{"compound": "TaZnBi", "space_group": "I4/mmm", "method": "r²SCAN", "volume [Å³/atom]": 21}
{"compound": "RaAl2Br6", "space_group": "R3", "method": "PET-MAD-S 1.6+D3(BJ) (machine-learned potential)", "formation energy [eV/atom]": -1.6}
{"compound": "SrNbNO2", "space_group": "P4mm", "system": "+1.5% shear strain between [100] and [001]", "method": "PET-OMAD-S (machine-learned potential)", "energy relative to the unstrained cell [meV/atom]": 0.742, "shear stress [GPa]": 1.070}
{"compound": "BaAu", "space_group": "P6_3/mmc", "method": "SG4", "remark": "without LO-TO splitting", "highest zone-center phonon frequency [cm-1]": 148}
{"compound": "HfGaGe", "space_group": "Imma", "method": "HISS", "volume [Å³/atom]": 18}
{"compound": "In4NPAs2", "space_group": "P3m1", "method": "LDA", "calculated band gap [eV]": 0.0}
{"compound": "Ca2Zn3CdSe2Te4", "space_group": "C2", "method": "SCAN", "remark": "doubtful: it includes the strain energy of another functional's geometry", "formation energy [eV/atom]": -0.9}
{"compound": "ZnGeO3", "space_group": "C2/c", "method": "PBEsol", "volume [Å³/atom]": 11}
{"compound": "TiSiTa2C4", "space_group": "P2/m", "method": "PET-MAD-S 1.6 (machine-learned potential)", "lowest optical phonon at the zone centre (negative if imaginary) [cm⁻¹]": 79.56}
{"compound": "Ag3AuTeSe", "space_group": "R3", "system": "+1.6% (0001) biaxial strain", "method": "LDA", "calculated smallest direct gap [eV]": 0.561}
{"compound": "La2Sc3P4As", "space_group": "Imm2", "system": "+2.4% (010) biaxial strain", "method": "SCAN", "calculated band gap [eV]": 0.0}
{"compound": "LiBa2AgP2", "space_group": "P-6m2", "method": "PET-OMAD-S+D3(BJ) (machine-learned potential)", "shear modulus (Hill average) [GPa]": 35.03, "Young's modulus (Hill average) [GPa]": 86.22, "elastic constant C11 [GPa]": 107.8, "elastic constant C12 [GPa]": 29.34, "elastic constant C13 [GPa]": 32.91, "elastic constant C33 [GPa]": 78.37}
{"compound": "Ba2MgCl6", "space_group": "P-62m", "method": "HSE06", "volume [Å³/atom]": 26}
{"compound": "Sr2MgAs2", "space_group": "Cmc21", "method": "LDA", "remark": "doubtful: it includes the strain energy of another functional's geometry", "formation energy [eV/atom]": -1.1}
{"compound": "Mg3S2Se", "space_group": "Cc", "method": "SevenNet-l3i5 (machine-learned potential)", "volume [Å³/atom]": 24}
{"compound": "La2NiPtZn", "space_group": "Cm", "method": "PET-OMat-S (machine-learned potential)", "highest zone-centre vibration of the computed cell [cm⁻¹]": 160.8, "energy of mixing from La2Ni2Zn and La2Pt2Zn in the Immm structure [meV/atom]": -7.488}
{"compound": "Sc2SeI4", "space_group": "I4/mmm", "system": "on the lattice of Tl2SeI4", "method": "LDA", "density of states within about 0.2 eV of the Fermi level [states/eV per atom]": 2.852}
{"compound": "HRhS2", "space_group": "Pmn2_1", "system": "-2% (010) biaxial strain", "method": "BEEF-vdW", "remark": "without LO-TO splitting", "highest zone-center phonon frequency [cm-1]": 2583}
{"compound": "La2AlInO6", "space_group": "R-3", "method": "HSE06", "volume [Å³/atom]": 12}
{"compound": "ZnTiO3", "space_group": "Cmc2_1", "method": "r²SCAN", "remark": "doubtful", "mean electron effective mass [m_e]": 2.23}
{"compound": "Sr2CaRuSe6", "space_group": "I4/m", "method": "HSE06", "formation energy [eV/atom]": -1.2}
{"compound": "L12 PdCu3", "space_group": "Pm-3m", "measured": "a = 3.722 Å (L1_2)", "method": "r²SCAN", "density [g/cm³]": 9.953, "mean distance to the nearest neighbour [Å]": 2.597, "lattice constant a [Å]": 3.673, "shortest distance from Pd to another atom [Å]": 2.597}
{"compound": "SrAs2O6", "space_group": "P-31m", "method": "SG4", "mean electronic relative permittivity": 3.501, "long-wavelength refractive index (mean over directions)": 1.871, "birefringence (extraordinary less ordinary index)": -0.182}
{"compound": "Bi2S3", "space_group": "R-3m", "measured": "Bi2S3 (orthorhombic, Pnma): band gap = 1.3 eV", "method": "MN12-SX", "calculated band gap [eV]": 1.6}
{"compound": "β-WO3", "space_group": "Pbcn", "measured": "density = 7.16 g/cm³ (rhombic)", "method": "HSE06", "density [g/cm³]": 6.990, "mean distance to the nearest neighbour [Å]": 1.775, "shortest distance from W to its first shell of neighbours [Å]": 1.758, "longest distance from W to its first shell of neighbours [Å]": 2.125}
{"compound": "Ti2Si3C5", "space_group": "I-4m2", "method": "r2SCAN+rVV10", "hole mass (harmonic mean over directions) [m_e]": 0.668}
{"compound": "NaCaTeI", "space_group": "R3m", "method": "r²SCAN", "volume [Å³/atom]": 34}
{"compound": "CdSnSb2", "space_group": "I-42d", "method": "PET-OMAD-S (machine-learned potential)", "formation energy [eV/atom]": 0.0}
{"compound": "InGa6P7", "space_group": "R3m", "system": "+1% (0001) biaxial strain", "method": "HSE06", "strain normal to the (0001) plane [%]": -0.442}
{"compound": "NiCuSn4", "space_group": "P4/mmm", "method": "SevenNet-0 (machine-learned potential)", "bulk modulus [GPa]": 63}
{"compound": "Nb6PdRh", "space_group": "Pm-3", "method": "PBEsol", "calculated band gap [eV]": 0.0}
{"compound": "Zr2GaP", "space_group": "R-3m", "method": "PBEsol", "lowest optical phonon at the zone centre (negative if imaginary) [cm⁻¹]": 159.3}